Calculated properties

NbBiPb2O6 (P4/mmm) | optB86b-vdW (remark: doubtful: it includes the strain energy of another functional's geometry) | formation energy -1.61 eV atom⁻¹
BiCuO3 (R-3c), pressure: 6 GPa | DFT-PBEsol | a 5.490 Å | cell parameter along the c axis 14.26 Å | mass density 8.579 g/cm^3 | mean nearest-neighbour distance 1.932 Å | average distance from the Bi site to its 6 nearest neighbors 2.164 Å
Mg2Hg4S5Se (P3m1) | MS2 (remark: doubtful: it includes the strain energy of another functional's geometry) | formation energy -0.56 eV atom⁻¹
vacancy-ordered double perovskite Cs2TeCl6 (Fm-3m) | GLLB-SC | electron effective mass m* 0.75 mₑ
M'-yttrium tantalate, (100) biaxial strain, ε∥ = +3%, ε⊥ = 0 | DFT (LDA) | hole effective mass (harmonic mean over directions) 1.868 mₑ | strain-induced change in total energy 23.51 meV per atom | average in-plane stress (tensile positive) 9.887 GPa
ε-indium monoselenide (P-6m2), (0001) biaxial strain, ε∥ = -2.4%, ε⊥ = 0 | DFT (LDA) | frequency of the lowest Γ-point optical mode (negative values denote imaginary frequencies) 20.68 1/cm
Ge2ZrNbO6 (Amm2) | DFT-r2SCAN | mean atomic volume 13.8 Å^3/atom
ordered MoSe0.5S1.5, two-dimensional crystal | DFT-PBE | E_vac − E_VBM 5.65 eV
Sc2GaN3 (P-3m1) | DFT-PBE | average high-frequency dielectric constant 9.602 | long-wavelength index of refraction (isotropic average) 3.099
ordered Hg0.5Zn0.5Br2, two-dimensional crystal | HSEsol | calculated bandgap 3.07 eV
Hg2O (mercury(I) oxide) (Pn-3m) | DFT-r2SCAN | a 5.192 Å | mass density 9.899 g/cm^3 | mean nearest-neighbour distance 2.248 Å | shortest Hg–neighbor distance in the first coordination shell 2.248 Å | longest Hg–X distance (X = first-shell neighbor) 2.248 Å
Ga3NPAs (P3m1) | MACE-MPA-0 (machine-learned potential) | formation energy -0.20 eV atom⁻¹
SnCoCuAu (P3m1) | DFT-PBEsol | frequency of the lowest Γ-point optical mode (negative values denote imaginary frequencies) 103.3 1/cm
CrNaSSe (R3m) | DFT-PBE | hole effective mass (harmonic mean over directions) 2.645 mₑ | largest on-site spin moment 2.968 μB
ordered InP0.5Sb0.5 (P-4m2) | MACE-MPA-0 (machine-learned potential) | mean atomic volume 31.2 Å^3/atom
ordered Sn0.5Si0.5O2 (Cmmm) | DFT (LDA) | calculated bandgap 2.39 eV
LiNbO2 (lithium niobite) (P-6m2) | DFT-PBEsol | electronic density of states near the Fermi level (within about 0.4 eV) 0.452 states/eV per atom | energy relative to the ordered P63/mmc structure 573.0 meV per atom
BaCaHfTiO6 (F-43m) | DFT-PBE (remark: doubtful) | hole effective mass (harmonic mean over directions) 1.209 mₑ
NbSSe, two-dimensional crystal, in-plane uniaxial ε = +3%, ⊥ shortest lattice translation | DFT-PBEsol | mean nearest-neighbour distance 2.501 Å | vertical distance between the top and bottom atoms 3.199 Å | shortest S–neighbor distance in the first coordination shell 2.453 Å | longest S–X distance (X = first-shell neighbor) 2.473 Å | transverse in-plane strain ε_trans -0.917 %
Ga2Zn2Ca (P4/nmm) | PW91 | formation energy -0.35 eV atom⁻¹
D023 zirconium trialuminide, (001) biaxial strain, ε = +3% | EAM (force field) | mean atomic volume 18.5 Å^3/atom [measured: unstrained ZrAl3 (I4/mmm): volume = 17.34 Å³/atom (diffraction)]
CdTe (cadmium telluride) (Fm-3m), lattice parameters set to SnTe values | DFT-PBEsol | bulk modulus B0 26 GPa [measured: CdTe (6-coordinate, Fm-3m): bulk modulus = 68.7 GPa (high-pressure phase)]
Hf2Ti5N7 (C2/m), C2/m order with 52% unlike pairs | DFT-PBEsol | formation energy -1.94 eV atom⁻¹
Hf5Sr (P2/m), +2.25% axial strain in the [010] direction | DFT-PBEsol | electronic density of states near the Fermi level (within about 0.2 eV) 1.230 states/eV per atom | strain-induced change in total energy 4.172 meV per atom | uniaxial stress (tension positive) 2.465 GPa
ordered Sn0.5Ge0.25Si0.25 (P-4m2) | DFT (LDA) | mean atomic volume 26.9 Å^3/atom
B2 ZnAu | DFT-PBEsol (remark: without LO-TO splitting) | top zone-centre optical mode 142 1/cm
Si2CGe (Cm), +2% axial strain in the [100] direction | DFT-PBE | electronic density of states near the Fermi level (within about 0.4 eV) 0.190 states/eV per atom | strain-induced change in total energy 3.177 meV per atom | uniaxial stress (tension positive) 3.429 GPa
ordered NiSi0.125Ge0.875 (Pm), (001) biaxial strain, ε = +1.6% | DFT-PBEsol | longest Ni–X distance (X = first-shell neighbor) 2.897 Å | relative change in the (001) interplanar spacing -1.762 %
CsCl-type thallium iodide (Pm-3m) | DFT-PBE | hole effective mass (harmonic mean over directions) 0.610 mₑ | VRH shear modulus G 6.63 GPa | Hill-averaged Young's modulus 17.59 GPa | second-order elastic constant C11 31.91 GPa | second-order elastic constant C12 9.33 GPa
ZnSiN2 (zinc silicon nitride) (R3m) | DFT-PBE (remark: doubtful) | average high-frequency dielectric constant 6.253
RuSr2O2S2 (Imm2), (001) biaxial strain, ε = +1% | DFT-PBEsol | strain-induced change in total energy 2.249 meV per atom | average in-plane stress (tensile positive) 2.102 GPa
A15 AuNb3, under uniaxial strain of +4.5% in the [110] direction, other dimensions fixed | PET-OMAD-S (machine-learned potential) | strain-induced change in total energy 24.78 meV per atom | uniaxial stress (tension positive) 9.822 GPa